LaAl3O6 in C2/c, (001) surface, 10.9 Å film / PBEsol+D3(BJ) (remark: doubtful: it includes the strain energy of another functional's geometry) / E_surf: 2.1 J/m²
wurtzite CdSe / PET-OMAD-S+D3(BJ) (machine-learned potential) / Voigt–Reuss–Hill shear modulus: 12.94 GPa / E_Hill: 36.03 GPa / second-order elastic constant C11: 73.34 GPa / second-order elastic constant C12: 50.59 GPa / second-order elastic constant C13: 42.32 GPa / second-order elastic constant C33: 86.61 GPa [expt.: shear modulus 15.3 GPa, Young's modulus 50 GPa, C11 70.46 GPa (hexagonal, single crystal, 298 K), C12 46.1 GPa, C13 39.3 GPa (hexagonal, single crystal, constant electric field), C33 83.6 GPa (hexagonal, single crystal, constant electric field)]
Pt3AgTa in Cm / SevenNet-0 (machine-learned potential) / Voigt–Reuss–Hill shear modulus: 42.97 GPa / E_Hill: 120.7 GPa / frequency of the highest optical mode at Γ in the computed cell: 156.9 cm^-1 / energy of mixing ΔE_mix (reference states: TaAg4 and TaPt4, both in space group I4/m): -53.03 meV atom⁻¹ / Hill-averaged Poisson ratio: 0.404 / longitudinal sound speed in the polycrystalline material: 3.873 km s⁻¹
Sc2RuSn, (110) film, about 9 Å thick (on the ordered crystal's own axes), with Rh for the outermost Ru / DFT (PBEsol) / DOS near EF (about ±0.2 eV): 0.757 states/eV per atom
V4GeSiN2 (11-20) surface in P-6m2, slab thickness = 5.9 Å / hybrid DFT (HSE06) / electron work function: 4.2 eV
CoTi3S6 (11-20) surface in R-3, slab thickness = 8.6 Å / DFT (PBEsol) / net magnetization: 0.0 μ_B/atom
Zn3HgCdS5 in Pm / DFT (LDA) (remark: doubtful: it includes the strain energy of another functional's geometry) / energy of mixing ΔE_mix (reference states: Hg2Zn3S5 and Cd2Zn3S5, both in space group R3m): -3.723 meV atom⁻¹
Al3CoTi2 in P63/mmc, Ru dopant on a Co site (Ru_Co), doped with 16.7% ruthenium / DFT (LDA) / DOS near EF (about ±0.4 eV): 1.060 states/eV per atom / spin polarization ratio near the Fermi energy: 0.27 % / total spin magnetic moment of the cell: 6.126 μB / highest spin moment of any atom: 0.327 μB
Ga3P2As in C2/m, Te dopant on an As site (Te_As), 1/6 substitution / PBEsol+D3 / calculated width of the largest electronic gap close to EF: 0.315 eV / calculated occupied-unoccupied gap: 0.000 eV
Ta5Si3 in Fmmm, Pb dopant on a Ta site (Pb_Ta) (11-fold site), 1/20 substitution / rVV10 / DOS near EF (about ±0.4 eV): 0.398 states/eV per atom
Al2CoTa (110) surface in P4/mmm, slab thickness = 6.0 Å / DFT (LDA) / net magnetization: 0.1 μ_B/atom
Fe2Ir3Zn in P4/mmm, (110) surface, 7.6 Å film / DFT (LDA) / DOS near EF (about ±0.2 eV): 1.196 states/eV per atom / spin polarization ratio near the Fermi energy: -5.76 % / highest spin moment of any atom: 2.590 μB
Zn4Rh2Mg3 (100) surface in C2/m, slab thickness = 8.3 Å / v2-sregTM / DOS near EF (about ±0.2 eV): 0.342 states/eV per atom
Ni7Al3 in C2/m, (010) surface, 3.6 Å film / optPBE-vdW / DOS near EF (about ±0.2 eV): 1.045 states/eV per atom
ZrReS4 in C2/m, sheet, 3 layers / r2SCAN+rVV10 / ⟨dNN⟩: 2.417 angstrom / out-of-plane distance between the outermost atoms: 15.42 angstrom / average interlayer distance d: 6.030 angstrom
YHfGe in P4/nmm, Zr substituting for Hf, 1 in 8 / AM05 (remark: doubtful: it includes the strain energy of another functional's geometry) / substitutional energy: -0.2 eV
AlSr in Cmcm, neutral C at an interstitial site (C_i), 32 atoms per supercell / DFT (r2SCAN) / greatest distance moved by any host atom: 0.338 angstrom
Al3NiCoRh (11-20) surface in P3m1, slab thickness = 6.1 Å / hybrid DFT (HSE06) / net magnetization: 0.3 μ_B/atom
Mg2Sc2Pd in I4/mmm, (110) surface, 6.9 Å film / DFT (PBEsol) / E_surf: 1.1 J/m²
Cs2MoOCl5 in I4mm, (100) surface, 10.7 Å film / DFT (LDA) / highest spin moment of any atom: 0.790 μB
Al4Ni2PtRu in P4mm, neutral vacancy on the Pt sublattice (V_Pt), 32 atoms per supercell, pure elements as reference / DFT (r2SCAN) / formation energy: 1.8 eV
Au2Ba3Ge4 in C2/m / OFR2 / DOS near EF (about ±0.4 eV): 0.496 states/eV per atom
HfZrTi2As2 in I4mm, (100) surface, 7.5 Å film / HISS / calculated energy band gap: 0.0 eV
Ga2Pd2PtRh (110) surface in Pmc21, slab thickness = 10.8 Å / DFT (r2SCAN) / electron work function: 4.8 eV